First-principles data

## S1 Sb2 Te2 (R3m), ε_biax = +1% in the (0001) plane, all other strains zero
LDA results
remark: without LO-TO splitting
highest-frequency Γ mode without LO–TO splitting: 203 cm-1

## Cu3 Pd3 Sn2 (R3m)
PET-OMat-S (machine-learned potential) results
remark: without LO-TO splitting
highest-frequency Γ mode without LO–TO splitting: 192 cm-1

## C15 SrPd2 (Fd-3m), on the lattice of SrRh2
r2SCAN results
remark: without LO-TO splitting
highest-frequency Γ mode without LO–TO splitting: 249 cm-1

## MgZnAsF (P3m1)
SevenNet-0 (machine-learned potential) results
remark: without LO-TO splitting
highest-frequency Γ mode without LO–TO splitting: 287 cm-1

## Cd2 Cl6 Zn1 (C2/m)
PET-OMat-S+D3(BJ) (machine-learned potential) results
remark: without LO-TO splitting
highest-frequency Γ mode without LO–TO splitting: 234 cm-1

## rocksalt lutetium bismuthide
PBEsol results
remark: without LO-TO splitting
highest-frequency Γ mode without LO–TO splitting: 120 cm-1

## Fe1 Ni3 Si4 (R3)
MACE-MPA-0 (machine-learned potential) results
remark: without LO-TO splitting
highest-frequency Γ mode without LO–TO splitting: 384 cm-1

## niobium phosphide (P6₃/mmc)
PBEsol results
remark: without LO-TO splitting
highest-frequency Γ mode without LO–TO splitting: 396 cm-1
expt.: NbP (I41md): highest zone-centre phonon 391 cm⁻¹ (single crystal, Raman at room temperature)